{"formula": "tetragonal Ca2CrO4", "sg": "I4/mmm, tetragonal", "xc": "GGA-PBEsol", "remark": "without LO-TO splitting", "ω_max(Γ) [cm⁻¹]": 671}
{"formula": "cubic Cu2C", "sg": "Fm-3m, cubic", "xc": "PET-OMat-S (machine-learned potential)", "remark": "without LO-TO splitting", "ω_max(Γ) [cm⁻¹]": 334}
{"formula": "rhombohedral Mg2HfTiO6", "sg": "R3, rhombohedral", "case": "ε_[0001] = +0.75%, uniaxial", "xc": "r²SCAN", "remark": "without LO-TO splitting", "ω_max(Γ) [cm⁻¹]": 771}
{"formula": "anti-rutile dititanium nitride", "case": "ε_[110] = -1.5%, uniaxial", "xc": "PET-OMat-S (machine-learned potential)", "remark": "without LO-TO splitting", "ω_max(Γ) [cm⁻¹]": 646}
{"formula": "monoclinic Ag2CdGeSeTe3", "sg": "Cm, monoclinic", "case": "ε_[100] = +2%, uniaxial", "xc": "GGA-PBEsol", "remark": "without LO-TO splitting", "ω_max(Γ) [cm⁻¹]": 231}
{"formula": "trigonal In4Al2AsSb5", "sg": "P3m1, trigonal", "case": "+2% (0001) biaxial strain", "xc": "PET-OMat-S (machine-learned potential)", "remark": "without LO-TO splitting", "ω_max(Γ) [cm⁻¹]": 298}
{"formula": "tetragonal cupric oxide", "sg": "P4_2/mmc, tetragonal", "case": "+4.5% (100) biaxial strain", "xc": "GGA-PBEsol", "remark": "without LO-TO splitting", "ω_max(Γ) [cm⁻¹]": 465, "experiment": "unstrained CuO (monoclinic (tenorite), C2/c): highest zone-centre phonon = 625 cm⁻¹ (powder, 300 K, Raman spectroscopy)"}
{"formula": "wurtz-stannite Cu2CdSiSe4", "case": "ε_[100] = +2%, uniaxial", "xc": "r²SCAN", "remark": "without LO-TO splitting", "ω_max(Γ) [cm⁻¹]": 408}
{"formula": "orthorhombic MgPt2In", "sg": "Cmcm, orthorhombic", "xc": "GGA-PBEsol", "remark": "without LO-TO splitting", "ω_max(Γ) [cm⁻¹]": 303}
{"formula": "rhombohedral TiNbC", "sg": "R3m, rhombohedral", "xc": "PET-OMAD-S (machine-learned potential)", "remark": "without LO-TO splitting", "ω_max(Γ) [cm⁻¹]": 672}
{"formula": "Pd5SiAs", "sg": "P4/mmm", "xc": "r²SCAN", "remark": "without LO-TO splitting", "ω_max(Γ) [cm⁻¹]": 240}
{"formula": "tetragonal WPd2Ag", "sg": "P4/mmm, tetragonal", "case": "+1.5% (001) biaxial strain", "xc": "MACE-MPA-0 (machine-learned potential)", "remark": "without LO-TO splitting", "ω_max(Γ) [cm⁻¹]": 166}
{"formula": "Br", "sg": "R-3m", "xc": "HSE06+D3", "remark": "without LO-TO splitting", "ω_max(Γ) [cm⁻¹]": 326, "experiment": "Br (Cmce): highest zone-centre phonon = 301 cm⁻¹ (Raman spectroscopy)"}
{"formula": "tetragonal CsSrH2F", "sg": "P4/mmm, tetragonal", "xc": "r2SCAN+D3(BJ)", "remark": "without LO-TO splitting", "ω_max(Γ) [cm⁻¹]": 1082}
{"formula": "orthorhombic MgZn3Se3Te", "sg": "Pmm2, orthorhombic", "xc": "GGA-PBEsol", "remark": "without LO-TO splitting", "ω_max(Γ) [cm⁻¹]": 314}
{"formula": "triclinic MoN2F4", "sg": "P-1, triclinic", "case": "ε_[100] = +0.8%, uniaxial", "xc": "r2SCAN+rVV10", "remark": "without LO-TO splitting", "ω_max(Γ) [cm⁻¹]": 2418}